Calculated properties

According to r²SCAN+rVV10, Sn9Nb5Se19 [Amm2] (no spin) has a density ρ of 6.33 g/cc, a cohesive energy per atom of 4.22 eV per atom and a DOS at EF of 0.364 per eV per atom. According to DFT-PBEsol, KBaBiZrO6 [F-43m] has a ΔEf of -2.30 eV per atom. At the DFT-r2SCAN level, CeZnZr3N6 [No. 36] shows a net magnetic moment μ of 0.00 μ_B/atom. At the G0W0 with spin-orbit coupling level, Zn4In8Se15S [No. 160] shows a theoretical bandgap of 1.24 eV. According to DFT-PBEsol, Lu2O2Te [No. 59] has a density ρ of 9.01 g/cc and an energy relative to competing phases of 37 meV per atom. According to DFT-r2SCAN, SnTe3 [No. 4] has a theoretical bandgap of 0.00 eV. According to DFT (LDA), LiCu2P [No. 164] has a K0 of 96 GPa. According to DFT-r2SCAN, HfNi4Ga [No. 216] has a density ρ of 10.65 g/cc, an energy relative to competing phases of 57 meV per atom, a cohesive energy per atom of 5.05 eV per atom and a DOS at EF of 0.62 per eV per atom. At the DFT-PBEsol level, AcZrO2N [No. 62] shows a K0 of 178 GPa. According to r²SCAN+U, Ba4Cu3O6(SeO3) [No. 160] has a K0 of 96 GPa. At the DFT-r2SCAN level, WGe [P4/mmm] shows a modulus of rigidity of 145 GPa and an elastic modulus of 357 GPa. At the DFT-HSE06 level, ZrMo2O8 [No. 31] shows a V/N of 18.3 A^3/atom. Measurements on ZrMo2O8 (Pmn21) find a volume of 17.87 Å³/atom (diffraction). At the DFT-r2SCAN level, CoAlGeO5 [No. 9] (without spin polarization) shows a density ρ of 5.50 g/cc and a cohesive energy per atom of 5.39 eV per atom. At the DFT-PBEsol level, TaCu6Ga6 [Immm] shows a K0 of 142 GPa. At the DFT-r2SCAN level, the (100) face of PdPt5 [No. 12] shows a work function of 5.62 eV. At the DFT-r2SCAN level, Ga4Si3P3N13 [No. 218] shows a net magnetic moment μ of 0.00 μ_B/atom. At the DFT-r2SCAN level, ZnSiAs2 [No. 33] shows a V/N of 21.5 A^3/atom. According to DFT-PBEsol, Ta20Si13 [No. 15] has a net magnetic moment μ of 0.00 μ_B/atom. At the DFT-HSE06 level, GaCr2RhO6 [No. 15] shows a V/N of 9.8 A^3/atom. According to the study of a defect in HSE06 (on r²SCAN's structures), substitutional F on the O site in NaBO2 [No. 167] has an EC − ED of the dopant (HSE06) of 1.51 eV, a HSE06 defect acceptor level above the VBM of 4.53 eV and a HSE06 trap depth of the deepest defect level, relative to the nearest band edge of 1.51 eV. At the DFT-r2SCAN level, ordered BeTe0.75Se0.25 [No. 121] shows a modulus of rigidity of 46 GPa and an elastic modulus of 111 GPa. According to r²SCAN+rVV10, the (213) face of Bi2B3Br3 [No. 140] has an E_surf of 0.17 J/m2. According to DFT-HSE06, olivine-type Cd2GeO4 has a theoretical direct gap Eg^dir of 2.80 eV and a theoretical Eg (with SOC) of 2.79 eV. Experiment gives Cd2GeO4 (Pnma) a band gap of 3.15 eV (powder, photoelectrolysis spectra). According to the study of doping limits (r²SCAN, against HSE06's band edges), Li2AgMg2In3S8 [No. 81] has a p-type Fermi-level pinning energy above the valence-band maximum of 1.02 eV, an n-type doping limit below the conduction band minimum of 0.60 eV and a doping limit (lesser of n-type and p-type) of 0.60 eV.